When TaC in P63/mmc, #194 is calculated with LAK, the V/N is 13.4 Å^3/atom. In the lab, TaC (Fm-3m) shows a volume of 11.04 Å³/atom (diffraction).